First-principles data

Formula & Symmetry & System & Theory & Remark & Result & observed \\
\hline
Cu3Ag4AuAl & Cm & - & HSE06 hybrid DFT & - & theoretical VBM–CBM gap 0.00 eV & - \\
SrReF6(110) surface & Fm-3m & 9.2 Å slab & r²SCAN+rVV10 & doubtful: it includes the strain energy of another functional's geometry & surface formation energy 0.62 J/m^2 & - \\
RbGdTe4 & P4/nbm & (100) surface, 13.5 Å film & HSEsol & - & electron affinity χ 3.51 eV & - \\
hexagonal lanthanum tribromide(0001) surface & - & 6.7 Å slab & sX-LDA & - & theoretical VBM–CBM gap 3.97 eV & bulk LaBr3 (P63/m): band gap = 5.9 eV \\